Computed values

Compound & Space group & Theory & Result \\
\hline
MnWO4 & P2/c & derived from a Pourbaix diagram (r²SCAN+U, with tabulated energies of ions and oxides) & max. ΔG_pbx per Mn atom (pH 0, 1.23 to 1.8 V) 2.09 eV \\
Rh2FeTi & Fm-3m & r2SCAN & maximum on-site magnetic moment 3.42 Bohr magnetons; magnetization 0.90 T; magnitude of the spin polarisation of the Fermi-level density of states 54 %; min(E_non-FM) − E_FM 63 meV per magnetic atom \\
ZrTe & P63/mmc & HSE06 & theoretical VBM–CBM gap 0.0 eV \\
FeSmSrO4 & I4mm & r²SCAN+U & atomic volume 13 Å^3/atom \\